Lattice constant a: calculated and measured

L12 ScIn3: calculated: DFT (PBEsol) 4.439 Å | experiment: 4.46 Å (diffraction); 4.477 Å (Cu3Au type)
CdSc2S4 thiospinel: calculated: r2SCAN meta-GGA 10.78 Å; PBE0 10.77 Å; BEEF-vdW 10.86 Å; DFT-LDA 10.56 Å; HSE06 hybrid DFT 10.77 Å; DFT (PBE) 10.82 Å; DFT (PBEsol) 10.67 Å; revPBE 10.91 Å | experiment: 10.726 Å (experimental value from ICSD); 10.733 Å (spinel)
DyAs (Fm-3m): calculated: r2SCAN+D4 5.785 Å; r2SCAN meta-GGA 5.802 Å; PBE0 5.805 Å; DFT (PBE) 5.816 Å; optB86b-vdW 5.769 Å; LAK 5.874 Å; HSE06 hybrid DFT 5.802 Å; DFT (PBEsol) 5.732 Å | experiment: 5.79 Å (NaCl type, 298 K); 5.789 Å (NaCl structure); 5.78 Å (NaCl type)
filled skutterudite CeOs4P12: calculated: DFT (PBEsol) 8.046 Å; PBE0 8.05 Å; OFR2 8.077 Å; HSE06 hybrid DFT 8.052 Å; r2SCAN+rVV10 8.074 Å; HSE06+D3 7.963 Å; r2SCAN meta-GGA 8.087 Å; DFT-LDA 8.009 Å | experiment: 8.063 Å (X-ray diffraction); 8.075 Å (skutterudite)
LiRhGa2 (Fm-3m): calculated: r2SCAN meta-GGA 6.007 Å; DFT (PBE) 6.082 Å; DFT (PBEsol) 5.985 Å | experiment: 6 Å (single crystal, 295 K, single-crystal X-ray diffraction); 6.007 Å (diffraction)
A15 V3Ga (Pm-3n): calculated: revPBE+D3 4.683 Å; PBE0 4.896 Å; optB88-vdW 4.768 Å; HSEsol 4.825 Å; vdW-DF3-opt2 4.745 Å; B3LYP 4.921 Å; revPBE 4.814 Å; r2SCAN meta-GGA 4.759 Å | experiment: 4.816 Å (A15)
Sr4PtO6 (R-3c): calculated: DFT (PBEsol) 9.696 Å | experiment: 9.748 Å (diffraction); 9.74 Å (K4CdCl6 type, X-ray diffraction)
Cu2ZnSnSe4 (I-42m): calculated: AM05 5.676 Å; vdW-DF-cx 5.687 Å; DFT (PBE) 5.766 Å; DFT (PBEsol) 5.666 Å; HSE06 hybrid DFT 5.714 Å; r2SCAN meta-GGA 5.69 Å; PBE0 5.703 Å; SCAN 5.678 Å | experiment: 5.681 Å (stannite, 300 K)
NbMoN (P4/nmm): calculated: r2SCAN meta-GGA 3.091 Å | experiment: 3.095 Å
Fe2Al3Si (Fd-3m): calculated: DFT (PBE) 10.75 Å; r2SCAN meta-GGA 10.67 Å | experiment: 10.806 Å (single crystal, single-crystal X-ray diffraction)
Ba2H3I (P-3m1): calculated: HSE06 hybrid DFT 4.499 Å; r2SCAN meta-GGA 4.507 Å | experiment: 4.519 Å (single crystal, single-crystal X-ray diffraction)
V3Co (Pm-3n): calculated: DFT (PBE) 4.648 Å; DFT (PBEsol) 4.59 Å; r2SCAN meta-GGA 4.616 Å | experiment: 4.68 Å (A15)
huntite-type YbAl3B4O12: calculated: r2SCAN meta-GGA 9.258 Å | experiment: 9.251 Å (single crystal, X-ray diffraction); 9.251 Å (diffraction)
Hg3AsS4Br (P63mc): calculated: DFT-LDA 7.38 Å; r2SCAN meta-GGA 7.505 Å; HSE06 hybrid DFT 7.486 Å; rev-vdW-DF2 7.531 Å; r2SCAN+D3 7.48 Å; DFT (PBE) 7.562 Å; optB88-vdW 7.579 Å; AM05 7.442 Å | experiment: 7.43 Å (hexagonal); 7.437 Å (single crystal, 293 K, single-crystal X-ray diffraction)
Sm2Fe2O3Se2 (I4/mmm): calculated: DFT (PBEsol) 3.906 Å | experiment: 3.998 Å
YPtIn (P-62m): calculated: r2SCAN meta-GGA 7.644 Å | experiment: 7.583 Å